Formula & Symmetry & Case & Theory & Remark & Result & experiment \\
\hline
(110)-oriented NH$_{4}$At surface & #215 & 15.4 Å thick layer & HSE & - & theoretical minimum direct band gap 3.168 eV & - \\
BaH2TeO2F4 & Pmn21 & (100) surface, 8.2 Å film & r²SCAN & - & theoretical minimum direct band gap 5.434 eV & bulk BaH2TeO2F4 (Pmn21): optical gap 5.9 eV \\
(100)-oriented CdHg$_{4}$Se$_{2}$Te$_{3}$ surface & #119 & 4.5 Å thick layer & r2SCAN+D4 & doubtful: it includes the strain energy of another functional's geometry & surface energy 0.23 J/m2 & - \\
Ni5SnSe2 & I4/mmm & sheet, 1 layer & r2SCAN+rVV10 & - & energy of cleavage 0.49 J/m2 & - \\